First-principles data

According to HSEsol, Au2CuAl in P4/mmm (on the lattice of Pt2CuAl) has a calculated band gap of 0.00 eV.
At the AFQMC level, tetragonal magnesium boron nitride in P4/mmm shows a cohesive energy of 4.572 eV/atom.
According to hybrid DFT (HSE06), trigonal Sc₂HfN₃ in P3̄m1 has a formation energy of -2.04 eV per atom.
At the mBEEF level, monoclinic SnGe in C2/m shows a density of states within about 0.2 eV of the Fermi level of 0.015 states/eV per atom.
At the r2SCAN+rVV10 level, Sr2Al3Ga5S14 in P1 (remark: doubtful) shows a hole mass (harmonic mean over directions) of 1.145 m_e.
According to mBEEF, cubic Pd₃In in Pm3̄m (+1.6% uniaxial strain along [110], other dimensions held) has a density of states within about 0.2 eV of the Fermi level of 0.791 states/eV per atom, a mean Fermi velocity of 3.652 10⁵ m/s, an energy relative to the unstrained cell of 2.698 meV/atom and a uniaxial stress, positive in tension of 3.342 GPa.
At the hybrid DFT (HSE06) level, tetragonal TiCoPtGa in I4̄m2 (at 8 GPa) shows a lowest optical phonon at the zone centre (negative if imaginary) of 154.3 cm⁻¹.
At the r2SCAN+rVV10 level, triclinic MoN₂F₄ in P1̄ (+0.8% uniaxial strain along [100]) shows a longest distance from F to its first shell of neighbours of 2.080 Å and a mean transverse strain of -0.195 %.
According to HISS, In2Ga2AsP2Sb in P2 (+1% biaxial strain in the (100) plane) has a volume of 25.4 Å³ per atom.
According to DFT (PBEsol), orthorhombic CsAlSeS in Ama2 (+1% uniaxial strain along [001]) has a static dielectric constant of 7.6.
According to hybrid DFT (HSE06), cubic Ba₂IrZnO₆ in Fm3̄m (remark: not the ground state) has a lowest optical phonon at the zone centre (negative if imaginary) of 113.7 cm⁻¹.
At the PBEsol+D3(BJ) level, monoclinic ZnGaAlS₂O₂ in C2 (remark: doubtful: it includes the strain energy of another functional's geometry) shows an energy of mixing from ZnGaAlS4 and ZnGaAlO4 in the I-4 structure of 60.53 meV/atom.
According to DFT (PBEsol), orthorhombic W₂Ni in Cmmm has a lowest optical phonon at the zone centre (negative if imaginary) of 117.3 cm⁻¹.
At the DFT (PBEsol) level, Ta3GaC in Cmcm shows an elastic Debye temperature of 375.9 K.
At the PET-OMat-S+D3(BJ) (machine-learned potential) level, w-aluminum nitride (-3.6% biaxial strain in the (10-10) plane) shows a volume of 9.9 Å³ per atom. Experimentally, unstrained AlN (P63mc) has a volume of 10.43 Å³/atom (diffraction).
At the SG4 level, trigonal FrK₂F₃ in P3̄m1 (remark: doubtful) shows a hole mass (harmonic mean over directions) of 5.383 m_e.
At the PET-OMat-S (machine-learned potential) level, cubic Ag₃Ga in Pm3̄m (-0.8% biaxial strain in the (111) plane) shows a lowest optical phonon at the zone centre (negative if imaginary) of 80.63 cm⁻¹.
At the PBEsol+DMFT level, orthorhombic Ru₂C in Pnnm shows a calculated band gap of 0.00 eV.
According to DFT (PBEsol), HfMg5 in Cmmm (remark: without LO-TO splitting) has a highest zone-center phonon frequency of 259 cm⁻¹.
At the hybrid DFT (HSE06) level, monoclinic Y₂HfO₅ in C2/c shows a calculated band gap of 6.25 eV.
According to PET-OMat-S (machine-learned potential), ZrNb2CN2 in Imm2 (remark: without LO-TO splitting) has a highest zone-center phonon frequency of 625 cm⁻¹.
At the MS2 level, Cu3Au-type ScIr₃ shows a density of states within about 0.2 eV of the Fermi level of 1.005 states/eV per atom and a mean Fermi velocity of 4.012 10⁵ m/s.
According to r2SCAN+D3(BJ), YAlHfN2 in C2/m has a mean distance from Al to its 3 nearest neighbours of 2.074 Å and a mean distance from Y to its 3 nearest neighbours of 2.454 Å.
At the hybrid DFT (HSE06) level, PbZn3S2Se2 in Pm (on the lattice of HgZn3S2Se2) (remark: without LO-TO splitting) shows a highest zone-center phonon frequency of 353 cm⁻¹.